According to DFT (r2SCAN), tetragonal Y3Mg5 (#139) has a V/N of 26 A^3/atom.
At the OFR2 level, tetragonal NiRhMg4 (#97) shows a V/N of 17 A^3/atom.
At the DFT (PBEsol) level, tetragonal Sn2CaS3 (#139) (+1.5% uniaxial strain parallel to [100]) shows a V/N of 24 A^3/atom.
According to DFT (LDA), tetragonal BGe2P (#122) has a V/N of 16 A^3/atom.
At the hybrid DFT (HSE06) level, orthorhombic Ca2SrBaSi2 (#31) shows a V/N of 32 A^3/atom.
At the DFT (LDA) level, rhombohedral Sr2NBr (#166) shows a V/N of 23 A^3/atom. Experiment gives it a volume of 24.37 Å³/atom (diffraction).
According to MACE-MPA-0+D3(BJ) (machine-learned potential), Ba2CuAgO3 (Cm) has a V/N of 22 A^3/atom.
According to HISS, FeSi2 (P4/mmm) has a V/N of 12 A^3/atom. In the lab, FeSi2 (P4/mmm) shows a volume of 12.47 Å³/atom (diffraction).